Computed values

At the DFT (r2SCAN) level, PbRhIO6 in P312 shows an I 5p PDOS per atom integrated over occupied states of 1.6, a band center ε_5p − E_VBM of occupied I states of -7.51 eV, an O 2p PDOS per atom integrated over occupied states of 4.8 and a band center ε_2p − E_VBM of occupied O states of -3.98 eV.

According to r2SCAN+rVV10 shifted to the HSE06 gap, Li₃YTe₃ (lithium yttrium telluride) in #148 has a computed optical absorption onset relative to Eg of 0.47 eV, an optical absorption edge at 10 μm⁻¹ (direct transitions only) of 3.21 eV, an absorption coefficient at 589 nm from direct transitions of 0.00 per μm and a theoretical maximum power conversion efficiency of a 0.5 μm thick solar cell from direct absorption of 3.9 %.

At the r2SCAN+rVV10 level, C₂₀H₂₀Cl₂N₄PtS₄ in #2 shows a C 2p PDOS per atom integrated over occupied states of 2.6, a band center ε_2p − E_VBM of occupied C states of -5.59 eV, a S 3p PDOS per atom integrated over occupied states of 4.2, a band center ε_3p − E_VBM of occupied S states of -2.84 eV, a Cl 3p PDOS per atom integrated over occupied states of 5.7 and a band center ε_3p − E_VBM of occupied Cl states of -1.46 eV.

According to DFT (r2SCAN), AgBiVO₅ (silver bismuth vanadium oxide) in #15 has a CIELAB lightness L* of 47, a redness (a*) of -1, a b* (CIELAB color) of -8 and a C* of 8.

At the DFT (r2SCAN) level, thortveitite-type As₂Cu₂O₇ shows a valence-band separation Ev1 − Ev2 within the VBM spin channel of 0.61 eV.

At the r2SCAN+U+rVV10 level, Cs₂SnVBr₆ (cesium tin vanadium bromide) in #225 shows an average volume per atom of 34.1 Å³ per atom.

According to r2SCAN+rVV10, Ba₄BrGaI₂ in #10 has a N(EF) with SOC of 0.37 per eV per atom.

According to DFT (r2SCAN), intermetallic MgAg₇Ga₂Sn₂ in #65 has a density of electronic states at εF of 0.33 per eV per atom.

At the r2SCAN+rVV10 level, Na3PmDy2Te6 in C2/m shows an electron effective mass mn* (density of states) of 1.2 m_0, an electron effective density of states (Nc) at 300 K of 3.4e+19 cm^-3, an energy difference between the first and second conduction bands of 0.30 eV, a hole eff. mass of 0.53 m_0, a density-of-states mass md* for holes of 1.0 m_0 and a valence band effective density of states Nv at 300 K of 2.7e+19 cm^-3.

At the DFT (r2SCAN) level, intermetallic TaNiPt₁₄ in #123 shows a N(EF) with SOC of 1.06 per eV per atom and a SOC-corrected cohesive energy of 5.49 eV atom⁻¹.

At the hybrid DFT (HSE06) level, Na₄AgVCl₈ (sodium silver vanadium chloride) in #65 shows a computed Eg (direct) of 2.34 eV.

According to DFT (r2SCAN), Zr2TaNbGe2 in Immm has an absorption cross section per unit volume of a small sphere in water from 400 to 700 nm of 14 μm²/μm³ and an absorption cross section per unit volume of a small sphere in water from 700 to 1350 nm of 4.9 μm²/μm³.

At the DFT (r2SCAN) level, YAgSeS in P21 shows a computed energy band gap of 1.43 eV.

Experiment gives Cr2N (P-31m) a bulk modulus of 275 GPa (powder, synchrotron X-ray diffraction in a diamond anvil cell). According to DFT (r2SCAN), Cr₂N (chromium nitride) in #162 has a logarithmic volume derivative of the magnetic moment of 1.85 and an inverse volume compressibility of 178 GPa.

At the DFT (r2SCAN) level, La8Mg2Zn in C2/m shows a reflectance at 450 nm of 65 %, a reflectance at 550 nm of 70 %, a reflectance at 633 nm of 69 % and a reflectance at 650 nm of 69 %.

According to DFT (r2SCAN), CaScRh in P4/nmm has a mean Bader basin volume V_Bader of Ca of 16.7 Å^3, a mean Bader basin volume V_Bader of Sc of 12.5 Å^3 and a mean Bader basin volume V_Bader of Rh of 41.7 Å^3.